DFT results

r2SCAN+rVV10 gives BaZrSe3 in Pnma a calculated E_gap of 1.00 eV. DFT (r2SCAN) predicts that CoNi4Rh6Be4Al in P4/mmm has a bulk modulus B0 of 219 GPa. r2SCAN+rVV10 predicts that Mn2HfSe4 in P-3m1 has a theoretical density of 5.82 g/cm3, an energy relative to competing phases of 93 meV per atom and an E_coh per atom of 4.59 eV/atom. DFT (r2SCAN) gives VCu2Zn in I4/mmm a theoretical density of 8.03 g/cm3, an energy relative to competing phases of 11 meV per atom, an E_coh per atom of 3.54 eV/atom and a density of states at the Fermi energy of 0.47 per eV per atom. DFT (r2SCAN) predicts that YHfGe2N5 in P3m1 has a magnetic moment of 0.00 μB per atom. hybrid DFT (HSE06) gives Ac5Ge8 in C2/c a volume per atom of 28.0 Å3/atom. AFQMC on the volume (with the RPA's size correction and r2SCAN's curve) predicts that MgZn2GaN3 in R3m has an AFQMC bulk modulus of 153 GPa and a V0 (AFQMC) of 11.86 Å3/atom. DFT (r2SCAN) gives BaCa2MnPHF4 in R-3m a formation energy per atom of -2.81 eV/atom. r2SCAN+rVV10 gives the (001) surface of PdTe7O15 in P1 an E_surf of 0.27 J/m². DFT (r2SCAN) predicts that SrCoP in I41md has a formation energy per atom of -0.68 eV/atom. r2SCAN+rVV10 predicts that Zn2SnSiN4 in Pna21 has a formation energy per atom of -0.55 eV/atom. DFT (r2SCAN) gives SrLaCuN2 in P4/nmm a theoretical density of 5.94 g/cm3, an energy relative to competing phases of 15 meV per atom, an E_coh per atom of 4.77 eV/atom and a density of states at the Fermi energy of 0.09 per eV per atom. hybrid DFT (HSE06) gives Pb2CrO5 in C2/m a calculated E_gap of 2.47 eV. Experiment gives Pb2CrO5 (C2/m) a band gap of 2.2 eV (film, spectral photoconductivity). AFQMC on cohesion (with the RPA's size correction) predicts that NaLiS in Pnma has a cohesive energy from auxiliary-field quantum Monte Carlo of 3.35 eV/atom and a correlation fraction of the cohesive energy (E_coh^corr/E_coh) of 32 %. r2SCAN+rVV10 predicts that MgZnNiPtS4 in Pm has a theoretical density of 5.62 g/cm3, an energy relative to competing phases of 69 meV per atom, an E_coh per atom of 4.21 eV/atom and a density of states at the Fermi energy of 0.07 per eV per atom. r2SCAN+rVV10 predicts that In2Sn2O5 in P2/c has a calculated direct gap Eg^dir of 2.41 eV.